DFT results

Task: estimate the DFT-r2SCAN result for a (21̄1̄3) slab of MnFe₃Si₄ (R3, rhombohedral).
Answer: surface energy per unit area 2.1 J/m²

Q: What does r²SCAN+rVV10 give for CaGe3Se4 (Pm)?
A: The ρ is 4.94 g/cm3, the signed distance to the hull of all other phases (positive above) is 65 meV/atom and the cohesive energy is 3.85 eV atom⁻¹.

Q: What does DFT-r2SCAN give for ScHf₂Sn (Cmcm, orthorhombic)?
A: The maximum zone-center phonon frequency without the nonanalytic correction is 201 cm^-1, the lowest optic-mode frequency ω_opt,min is 71 cm^-1 and the frequency of Sc vibrating in phase with its periodic images is 170.8 cm^-1.

Task: estimate the r²SCAN+U result for CaLaFeSnO₆ (P2₁, monoclinic).
Answer: cell volume per atom 12 Å³/atom

Q: What does DFT-r2SCAN give for AgGe₃Te₄ (Pm, monoclinic)?
A: The K0 is 37 GPa.

Task: estimate the PBEsol, with HSE06's band energies result for CuAlTeSe (Cc).
Answer: ρ_acoustic/ρ_total for holes, to the nearest 5% 5 %, hole momentum relaxation time 77 fs, μp along the axis of maximum hole mobility, from full matrix elements 350 cm² V⁻¹ s⁻¹, magnitude of the Seebeck coefficient at a hole concentration of 10¹⁸ cm⁻³ in that model 380 uV/K, HSE06 valence-band density-of-states mass 0.53 m0 and p-type weighted mobility 87 cm² V⁻¹ s⁻¹

Q: What does r²SCAN+rVV10 give for CsP₃O₈ (P1̄, triclinic)?
A: The ρ is 3.01 g/cm3, the signed distance to the hull of all other phases (positive above) is 46 meV/atom and the cohesive energy is 5.11 eV atom⁻¹.

Q: What does DFT-PBEsol give for D03 Fe₃Ni?
A: The mean spin polarization of the phonon-limited electrical conductivity is 94 %, the highest spin polarisation of the phonon-limited conductivity along any direction is 94 %, the magnitude of the mean phonon-limited current spin polarization is 94 % and the electron-phonon resistivity at room temperature along the direction of highest conductivity is 4.03 uOhm cm.

Q: What does DFT-PBEsol give for TiVC₂ (R3̄m, rhombohedral) (wavelength: 633, thickness: 10)?
A: The colour coordinate b* is -7, the CIELAB chroma C*ab is 7, the solar absorption efficiency of a flat surface is 48 %, the luminous transmittance in daylight (10 nm film) is 20 %, the hyperbolic bandwidth is 0.00 eV and the absolute reflectance anisotropy between polarizations at 633 nm is 2 points.

Task: estimate the Boltzmann equation in r²SCAN result for NiAuF₆ (P1̄, triclinic) (remark: without scattering by spins).
Answer: max/min LTC anisotropy at room temperature (DFT-r2SCAN + BTE) 1.47, lattice thermal conductivity along the least conductive direction at room temperature (BTE, r2SCAN) 4.98 W m-1 K-1 and lattice thermal conductivity (κxx + κyy + κzz)/3 at room temperature in r2SCAN 5.97 W m-1 K-1

Task: estimate the DFT-HSE06 result for RaHo₂PdO₅ (P4/mbm, tetragonal) (remark: 4f levels left out).
Answer: calculated electronic band gap 3.8 eV

Task: estimate the r²SCANh result for NaMn₃Cl₈ (C2/m, monoclinic).
Answer: calculated electronic band gap 0.9 eV

Q: What does DFT-r2SCAN give for a (21̄1̄6) slab of Sc₈TiN₆ (R3̄, rhombohedral)?
A: The vacuum work function is 2.6 eV.

Q: What does DFT-r2SCAN give for NaCl-type CaTe (no spin)?
A: The cell volume per atom is 33 Å³/atom.
Experimentally, CaTe (Fm-3m) has a volume of 31.93 Å³/atom (diffraction).

Q: What does DFT-r2SCAN give for a (103) slab of ScNi₄P₃ (P4/mmm, tetragonal) (no spin)?
A: The surface energy per unit area is 1.4 J/m².

Q: What does Boltzmann equation in r²SCAN+rVV10 give for AgCd₂GaSe₄ (Cm, monoclinic)?
A: The off-diagonal fraction κOD/κL at room temperature (BTE, r2SCAN) is 13.00 %, the max/min LTC anisotropy at room temperature (DFT-r2SCAN + BTE) is 1.55, the lattice thermal conductivity along the least conductive direction at room temperature (BTE, r2SCAN) is 0.66 W m-1 K-1, the mean relative phonon linewidth at room temperature (BTE, r2SCAN) is 5.10 %, the isotropic average of the lattice thermal conductivity tensor at room temperature (Boltzmann transport, r2SCAN meta-GGA) is 0.83 W m-1 K-1 and the r²SCAN+rVV10 κl,avg at room temperature and grain size d = 20 nm is 0.549 W m-1 K-1.

Task: estimate the DFT-r2SCAN result for AgCuCdSiSe₄ (I4̄, tetragonal).
Answer: ion-clamped dielectric constant 8.09, lowest optical phonon frequency at Γ 35 cm^-1, highest zone-centre vibrational frequency including the LO shift 414 cm^-1 and Pekar factor 1/ε∞ − 1/ε_0 0.0337

Task: estimate the r²SCAN+rVV10 result for CdBeSe₂ (I4̄2d, tetragonal).
Answer: ρ 5.30 g/cm3, signed distance to the hull of all other phases (positive above) 23 meV/atom and cohesive energy 3.47 eV atom⁻¹

Q: What does DFT-r2SCAN give for K₂BaO₂ (P3̄m1, trigonal)?
A: The K0 is 38 GPa.

Q: What does DFT-r2SCAN give for Y₅Si₃C (P6₃/mcm, hexagonal)?
A: The hyperbolic bandwidth is 0.00 eV, the CIELAB chroma C*ab is 8, the lightness in CIE L*a*b* colour space is 73.3, the red–green coordinate a* is -7, the colour coordinate b* is 4 and the lowest principal plasma energy is 1.15 eV.

Task: estimate the the RPA on formation and cohesion (on r²SCAN's orbitals) result for InCr₄S₈ (F4̄3m, cubic).
Answer: atomisation energy per atom within the random phase approximation (RPA) 3.84 eV atom⁻¹

Q: What does DFT-r2SCAN give for a (0001) slab of Co₂Al₅ (P6₃/mmc, hexagonal) (no spin)?
A: The vacuum work function is 3.7 eV.

Q: What does DFT-r2SCAN give for Sn2Te5 (R-3m)?
A: The cell volume per atom is 34 Å³/atom.

Q: What does r²SCAN+rVV10 give for FeTiTe (F-43m)?
A: The ΔHf is -0.4 eV atom⁻¹.